Calculated properties

Na2InSn2Cl7 in Imm2 / r²SCAN / r2SCAN-calculated gap in the absence of spin-orbit effects: 2.30 eV
monoclinic Th2PbRb2Te6 in #12 / r²SCAN / r2SCAN-calculated gap in the absence of spin-orbit effects: 2.21 eV
C9H18CoN3OS2 in P-1 / r²SCAN / r2SCAN-calculated gap in the absence of spin-orbit effects: 1.46 eV
monoclinic AuAgS4 in #13 / r²SCAN / r2SCAN-calculated gap in the absence of spin-orbit effects: 0.51 eV
cubic RhSrNaH6 in #216 / r²SCAN / r2SCAN-calculated gap in the absence of spin-orbit effects: 3.50 eV
monoclinic ZrLiRbSe3 in #11 / r²SCAN / r2SCAN-calculated gap in the absence of spin-orbit effects: 1.36 eV
Cu4TiSe4 in I-42m / r²SCAN / r2SCAN-calculated gap in the absence of spin-orbit effects: 1.42 eV [observed: Cu4TiSe4 (cubic, sulvanite-related 2x2x2 superstructure, F-43c): band gap 1.15 eV (film, spectroscopic ellipsometry)]
monoclinic C8H12Cl2O4 in #14 / r²SCAN / r2SCAN-calculated gap in the absence of spin-orbit effects: 5.67 eV
tetragonal SnPbPd2Sc2Li2 in #115 / r²SCAN / r2SCAN-calculated gap in the absence of spin-orbit effects: 0.42 eV
tetragonal SnSrS2 in #123 / r²SCAN / r2SCAN-calculated gap in the absence of spin-orbit effects: 0.09 eV
orthorhombic SrTeS3 in #33 / r²SCAN / r2SCAN-calculated gap in the absence of spin-orbit effects: 1.59 eV
monoclinic SrPdP2O8 in #15 / r²SCAN / r2SCAN-calculated gap in the absence of spin-orbit effects: 1.30 eV
orthorhombic Cs5AtBr4 in #71 / r²SCAN / r2SCAN-calculated gap in the absence of spin-orbit effects: 4.09 eV
monoclinic HgCu2GeTeS3 in #8 / r²SCAN / r2SCAN-calculated gap in the absence of spin-orbit effects: 0.20 eV
Cs2AgPdCl5 in P4/mmm / r²SCAN / r2SCAN-calculated gap in the absence of spin-orbit effects: 0.66 eV
Rb5TlI6 in C2/m / r²SCAN / r2SCAN-calculated gap in the absence of spin-orbit effects: 4.37 eV
triclinic C8H12ClNO6 in #2 / r²SCAN / r2SCAN-calculated gap in the absence of spin-orbit effects: 4.22 eV
tetragonal InPO3 in #114 / r²SCAN / r2SCAN-calculated gap in the absence of spin-orbit effects: 2.36 eV
triclinic C12H12FN5O3 in #2 / r²SCAN / r2SCAN-calculated gap in the absence of spin-orbit effects: 3.70 eV
rhombohedral Pb2AgTlCl6 in #146 / r²SCAN / r2SCAN-calculated gap in the absence of spin-orbit effects: 3.58 eV
orthorhombic Al4BaTe7 in #31 / r²SCAN / r2SCAN-calculated gap in the absence of spin-orbit effects: 1.88 eV
rhombohedral In3TlNa4O8 in #166 / r²SCAN / r2SCAN-calculated gap in the absence of spin-orbit effects: 1.96 eV
orthorhombic Li8P2S in #71 / r²SCAN / r2SCAN-calculated gap in the absence of spin-orbit effects: 1.81 eV
orthorhombic LiNaGeSe3 in #63 / r²SCAN / r2SCAN-calculated gap in the absence of spin-orbit effects: 0.36 eV
triclinic Ti11Ba2O24 in #1 / r²SCAN / r2SCAN-calculated gap in the absence of spin-orbit effects: 3.16 eV
triclinic C9H10BF4NO2 in #2 / r²SCAN / r2SCAN-calculated gap in the absence of spin-orbit effects: 2.96 eV
rhombohedral LiRhC2O6 in #148 / r²SCAN / r2SCAN-calculated gap in the absence of spin-orbit effects: 2.37 eV
(NH4)2Si(NH3)S3·2NH3 in P-1 / r²SCAN / r2SCAN-calculated gap in the absence of spin-orbit effects: 4.00 eV
rhombohedral NH7F4 in #161 / r²SCAN / r2SCAN-calculated gap in the absence of spin-orbit effects: 8.32 eV
Ac2(CN2)S2 in C2/m / r²SCAN / r2SCAN-calculated gap in the absence of spin-orbit effects: 3.46 eV
monoclinic AlAgSi2O6 in #15 / r²SCAN / r2SCAN-calculated gap in the absence of spin-orbit effects: 2.91 eV
CsTlPbF4 in I4mm / r²SCAN / r2SCAN-calculated gap in the absence of spin-orbit effects: 3.29 eV